Task: estimate the PET-MAD-S 1.6 (machine-learned potential) result for neutral antisite Au on the Sb sublattice (site 3 of 3) in Au5Sb3 [#25] (gold-rich, 32 atoms/cell).
Answer: ΔEf 0.42 eV

Task: estimate the WC result for Sn substituting for Ga in GaVO4 [Cmcm] (1 in 6) (remark: doubtful: it includes the strain energy of another functional's geometry).
Answer: substitution energy 1.92 eV

Q: What does HSE give for a neutral Ti vacancy (site 3 of 4) in Hf2Ti6C5 [Cm] (26-atom cell)?
A: The DOS near EF (about ±0.4 eV) is 0.392 states/eV per atom.

Q: What does rev-vdW-DF2 give for SrIn2I4 [#12]?
A: The CBM effective mass is 0.44 mₑ.

Task: estimate the HISS result for a (001) slab of CaScCuSe3 [#11] (16.9 Å thick).
Answer: electron affinity (EA) 4.06 eV

Q: What does rVV10 give for neutral antisite Te on the Pd sublattice in Pd2Te3 [#166] (calculated in a cell of 35 atoms)?
A: The DOS near EF (about ±0.4 eV) is 0.542 states/eV per atom.

Q: What does MACE-MPA-0 (machine-learned potential) give for a neutral O vacancy in Ba2CaBiO6 [#148] (30 atoms per supercell, pure elements as reference)?
A: The ΔEf is 0.02 eV.

Q: What does r²SCAN give for a (100) slab of Ni3CuAl2 [#65] (6.9 Å thick)?
A: The mean nearest-neighbor separation is 2.435 Å, the slab thickness d between the centres of the outermost atoms is 5.233 Å and the shortest nearest-neighbor distance is 2.390 Å.

Task: estimate the HSE result for Fe incorporated on the Mo sublattice in wolframite-type magnesium molybdate [#13] (sublattice concentration 1/4).
Answer: calculated largest Eg near the Fermi energy 1.785 eV, calculated ε(lowest unoccupied) − ε(highest occupied) 0.639 eV, total spin magnetic moment of the cell 2 μB and highest spin magnetic moment among all atomic sites 2.501 μB
Experiment gives MgMoO4 (C2/m) an optical gap of 4.97 eV (the energy at which the edge's Urbach tails converge, from 100 to 500 K, by optical absorption, on a single crystal).

Q: What does LDA give for a sheet of AsSe2 [C2] (1 layer)?
A: The electron affinity (EA) is 3.80 eV.

Q: What does HSE give for BaSnS3 [C2/m]?
A: The calculated density is 4.030 g/cm3, the mean nearest-neighbor separation is 2.544 Å, the lattice parameter a is 12.80 Å, the length of lattice vector b is 9.596 Å, the unit-cell parameter c is 4.728 Å and the cell angle beta (conventional cell) is 91.34 degrees.
Measurements on BaSnS3 (monoclinic) find a density of 4.14 g/cm³ (experimental).

Task: estimate the HSE result for a (110)-oriented film of MgIr4 (~13 Å slab cut parallel to the {210} planes of the cubic parent structure).
Answer: work function Φ 5.12 eV

Q: What does HSE give for a (100) slab of LaIrPtSi2 [#129] (8.4 Å thick)?
A: The calculated band gap Eg is 0.00 eV.

Q: What does optPBE-vdW give for a (11-20) slab of LaAuCu2 [#160] (6.4 Å thick)?
A: The work function Φ is 3.65 eV.

Task: estimate the r²SCAN result for a (100) slab of scandium tantalate [#31] (3.9 Å thick).
Answer: electron affinity (EA) 2.58 eV

Task: estimate the HSE result for a (100) slab of plutonium oxyfluoride [#129] (5.9 Å thick) (remark: doubtful).
Answer: electron affinity (EA) 1.18 eV

Q: What does r²SCAN give for Al5Ga3P2Sb6 [#6]?
A: The calculated density is 4.368 g/cm3, the mean nearest-neighbor separation is 2.549 Å, the lattice parameter a is 7.340 Å, the length of lattice vector b is 4.242 Å, the unit-cell parameter c is 14.09 Å and the cell angle beta (conventional cell) is 100.0 degrees.

Q: What does r2SCAN+SOC give for a (110) slab of YScCu2 [#123] (4.7 Å thick)?
A: The work function Φ is 3.30 eV.

Task: estimate the GGA-PBEsol result for a (11-20) slab of Cs2K2HgSb2 [#166] (6.1 Å thick).
Answer: surface energy per unit area 0.18 J m-2

Q: What does PBEsol+DMFT give for Cu2MnSiS4 [I-42m]?
A: The calculated band gap Eg is 2.21 eV.

Q: What does r²SCAN give for Fe substituting for Ir in Ir4Cu3O12 [Im-3] (1 in 8)?
A: The lattice parameter a is 7.348 Å, the ⟨dNN⟩ (dopant site, 6-fold coordination) is 1.987 Å and the relative change in volume per atom is -0.495 %.

Task: estimate the LAK result for a neutral Ga vacancy in MgPd2Ga [#225] (32 atoms per supercell, pure elements as reference) (remark: doubtful: it includes the strain energy of another functional's geometry).
Answer: ΔEf 1.53 eV

Task: estimate the r²SCAN result for Rb2VF2Cl4 [#12] (remark: doubtful).
Answer: reciprocal of the direction-averaged inverse hole effective mass 4.149 mₑ

Q: What does HSE give for a (100) slab of ordered Rb0.5Li0.5Cl [#63] (10.2 Å thick)?
A: The mean nearest-neighbor separation is 2.539 Å, the slab thickness d between the centres of the outermost atoms is 8.269 Å and the shortest nearest-neighbor distance is 2.215 Å.

Q: What does rMS-RPBEl give for a (0001) film of Al (about 14 Å thick, with Ti for the outermost Al)?
A: The DOS near EF (about ±0.2 eV) is 0.848 states/eV per atom, the spin polarization around the Fermi energy is 2.79 % and the highest spin magnetic moment among all atomic sites is 0.751 μB.

Q: What does WC give for ScPtCu [#107]?
A: The DOS near EF (about ±0.2 eV) is 0.530 states/eV per atom and the Fermi-surface average of vF is 4.344 10⁵ m/s.

Task: estimate the HSE06+D3 result for a two-dimensional (2D) nanosheet of ZrSnSe4 [#11] (1-layer-thick film).
Answer: valence band maximum below the vacuum level 6.42 eV

Q: What does vdW-DF-C09 give for Ti12Sn3Pb [#44]?
A: The DOS near EF (about ±0.4 eV) is 1.177 states/eV per atom.

Q: What does HSE give for a (0001) slab of TaSn2 [#180] (7.4 Å thick)?
A: The work function Φ is 4.25 eV.

Q: What does r²SCAN give for TaRhNiZn [#119]?
A: The DOS near EF (about ±0.2 eV) is 0.504 states/eV per atom and the Fermi-surface average of vF is 1.699 10⁵ m/s.

Q: What does PBEsol0 give for TlSe-type InGaTe2 [I4/mcm]?
A: The calculated largest Eg near the Fermi energy is 0.762 eV and the calculated ε(lowest unoccupied) − ε(highest occupied) is 0.762 eV.

Task: estimate the GGA-PBEsol result for a (11-20) slab of ScZrPSe [#160] (5.5 Å thick).
Answer: calculated band gap Eg 0.00 eV